Q: What does r²SCAN give for the (0001) face of Mn3Sn in No. 194 (film thickness 6.4 Å) (remark: doubtful: it includes the strain energy of another functional's geometry)?
A: The specific surface energy is 1.14 J m-2.

Q: What does GGA-PBE give for the (110) face of ordered Sn0.5Ge0.25Si0.25 in No. 12 (18.3 Å layer with hydrogen surface passivation)?
A: The ionization potential is 4.54 eV.

Q: What does GGA-PBE give for a neutral missing cadmium atom (VCd) in ordered Cd0.5Zn0.5Se in No. 115 (32-atom supercell, referenced to the pure elements) (remark: doubtful: it includes the strain energy of another functional's geometry)?
A: The formation energy E_f is 2.26 eV.

Q: What does r²SCAN give for Ti2HfCN2 in No. 71?
A: The a is 3.087 Å, the b-axis lattice constant is 4.423 Å, the lattice parameter c is 9.234 Å, the theoretical density is 8.277 g cm⁻³, the mean nearest-neighbour distance is 2.173 Å and the closest atom–atom distance is 2.157 Å.

Q: What does optB88-vdW give for a copper dopant on a cadmium site (CuCd) (site 3 of 4) in Cd6Se5Te in No. 146 (on 1 of 12 sublattice sites) (remark: doubtful)?
A: The net spin magnetisation per cell is 0.462 Bohr magnetons and the largest on-site spin moment is 0.119 Bohr magnetons.

Q: What does DFT-LDA give for the (100) surface of Al3In in I4/mmm (6.3 Å film) (remark: doubtful: it includes the strain energy of another functional's geometry)?
A: The specific surface energy is 0.88 J m-2.

Task: estimate the GFN1-xTB (tight binding) result for a sheet of ZrTiSe4 (remark: doubtful: the cell and its end members may not have kept one structure).
Answer: mixing enthalpy ΔH_mix with respect to TiSe2 and ZrSe2 in the same 2D structure -51.40 meV atom⁻¹

Q: What does MACE-MPA-0 (machine-learned potential) give for IrPtGeSi in No. 26?
A: The volume per atom is 15.5 Å^3/atom.

Q: What does GGA-PBE give for the (10-10) face of ordered Sc0.5Al0.5N in No. 166 (film thickness 5.3 Å)?
A: The EA is 3.89 eV.

Task: estimate the SCAN result for LuYIr6B3C in P-6m2 (remark: doubtful: it includes the strain energy of another functional's geometry).
Answer: E_mix (ref. LuYIr6B4 and LuYIr6C4, both P6/mmm) -7.111 meV atom⁻¹

Task: estimate the GGA-PBE result for the (110) face of TiIn in No. 123 (film thickness 4.2 Å) (remark: doubtful: it includes the strain energy of another functional's geometry).
Answer: specific surface energy 1.18 J m-2

Task: estimate the SevenNet-l3i5 (machine-learned potential) result for Li5Bi in No. 155.
Answer: bulk modulus B0 23 GPa

Q: What does DFT-LDA give for the (110) surface of zinc-blende GaN in F-43m (9.7 Å film)?
A: The EA is 4.51 eV.
When GaN (P63mc) is measured, the electron affinity is 4.1 eV.

Task: estimate the HSE06@PBE result for the (11-20) face of MgZn2S2Se in No. 156 (film thickness 5.9 Å).
Answer: computed Eg (direct) 3.490 eV

Q: What does DFT-LDA give for a two-dimensional (2D) nanosheet of 1T-titanium diselenide (4 ML)?
A: The density of electronic states g(E) within roughly 0.2 eV on either side of the Fermi level is 0.322 states/eV per atom.

Task: estimate the GGA-PBEsol result for a chlorine dopant on an oxygen site (ClO) (next to 4 Be) in Be3CuO4 in No. 38 (on 1 of 16 sublattice sites) (remark: doubtful).
Answer: density of electronic states g(E) within roughly 0.4 eV on either side of the Fermi level 0.334 states/eV per atom

Q: What does r²SCAN+rVV10 give for the (100) surface of Ti2PtNiSi2 in Pmn21 (7.4 Å film)?
A: The computed electronic band gap is 0.00 eV.

Q: What does revPBE+D3(BJ) give for the (110) face of zincblende aluminum nitride (film thickness 10.8 Å) (remark: doubtful: it includes the strain energy of another functional's geometry)?
A: The specific surface energy is 2.93 J m-2.

Task: estimate the r²SCAN+rVV10 result for ordered Hf0.25Zr0.25Ti0.5W2 in No. 156.
Answer: density of electronic states g(E) within roughly 0.4 eV on either side of the Fermi level 0.502 states/eV per atom

Task: estimate the r²SCAN+rVV10 result for orthorhombic BaF2 in Pnma.
Answer: volume per atom 17.5 Å^3/atom
As measured, BaF2 (Fm-3m) has a volume of 19.86 Å³/atom (diffraction).

Q: What does r²SCAN give for a neutral missing silicon atom (VSi) in ordered Sn0.25Si0.25Ge0.5 in No. 115 (simulation box of 32 atoms)?
A: The average outward breathing displacement of the defect's nearest neighbours is -0.278 Å and the maximum host-atom displacement Δr_max is 0.334 Å.

Q: What does PET-MAD-S 1.6 (machine-learned potential) give for TaNbC in P3m1?
A: The lowest zone-centre optic mode frequency (negative when imaginary) is 127.3 cm-1.

Task: estimate the DFT-LDA result for the (001) face of epsilon-dititanium nitride in No. 136 (film thickness 6.0 Å).
Answer: specific surface energy 3.24 J m-2

Task: estimate the GGA-PBE result for the (110) face of L10 AuCu in No. 123 (film thickness 10.1 Å).
Answer: work function φ 4.80 eV